Calculated properties

| crystal | space group | case | lab value | functional | remark | result |
|---|---|---|---|---|---|---|
| phi-In$_{2}$Ag | - | uniaxially strained by +1.5% along [001] | unstrained In2Ag (I4/mcm): volume 22.17 Å³/atom (diffraction) | PBEsol | - | mean atomic volume 21.7 A^3/atom |
| Fe$_{7}$Hf$_{2}$ | C2/m, no. 12 | - | - | N12 | - | mean density of states in a window of roughly ±0.2 eV centred on E$_{F}$ 0.972 states/eV per atom; spin polarisation of the electronic states near the Fermi level -31.99 %; largest atomic spin magnetic moment 2.185 μ_B |
| Bi$_{2}$Ge$_{2}$O$_{7}$ | Fd$\bar{3}$m, no. 227 | uniaxially strained by -1.2% along [001] | - | r²SCAN | - | directionally averaged hole effective mass (harmonic mean) 2.437 mₑ; strain energy 1.425 meV/atom; uniaxial stress σ (positive in tension) -2.887 GPa |
| Ni$_{2}$GdP$_{2}$ | I4/mmm, no. 139 | uniaxially strained by +1.6% along [100] | - | MACE-MPA-0 (machine-learned potential) | - | strain energy 2.483 meV/atom; uniaxial stress σ (positive in tension) 3.442 GPa |
| AlNdSi$_{2}$ | P$\bar{3}$m1, no. 164 | (0001) plane strained biaxially by +0.8% | - | HSE06 | - | net magnetic moment μ 0.78 μB per atom |
| PtPdRhZr | Pmmm, no. 47 | - | - | PBEsol | without LO-TO splitting | maximum zone-center phonon frequency (no LO-TO splitting) 209 cm^-1 |
| Hf$_{2}$VSeS$_{5}$ | Cm, no. 8 | 1 GPa | - | rVV10 | - | mean atomic volume 21.2 A^3/atom |
| CrZr$_{2}$Hf$_{2}$N$_{5}$ | Immm, no. 71 | ↑↓↑↓ spin stacking of (001) planes | - | PBEsol | - | mean atomic volume 11.1 A^3/atom |
| HgCd$_{3}$S$_{2}$Te$_{2}$ | R3m, no. 160 | - | - | PBEsol | - | minimum optical phonon frequency ω$_{min}$ at the Γ point (imaginary modes negative) 18.32 cm^-1 |
| Tl$_{4}$Pt$_{3}$IrSr$_{2}$ | P$\bar{4}$m2, no. 115 | - | - | r²SCAN | - | theoretical density 12.27 g cm⁻³; mean nearest-neighbour distance 2.869 Å; a-axis lattice constant 4.507 Å; c 11.79 Å; first-shell ⟨d⟩ at the Tl site 2.758 Å |
| Hg3ZnS2Te2 | P3m1 | -2.4% biaxial strain in the (0001) plane | - | r²SCAN | - | a-axis lattice constant 4.231 Å; c 14.52 Å; theoretical density 7.279 g cm⁻³; mean nearest-neighbour distance 2.533 Å; d$_{min}$(Te–first shell) 2.622 Å; maximum first-shell bond length around tellurium 2.800 Å |
| PdPtNi$_{4}$Mn$_{2}$ | Pmmm, no. 47 | (001) plane strained biaxially by +2.25% | - | MACE-MPA-0 (machine-learned potential) | - | mean atomic volume 13.1 A^3/atom |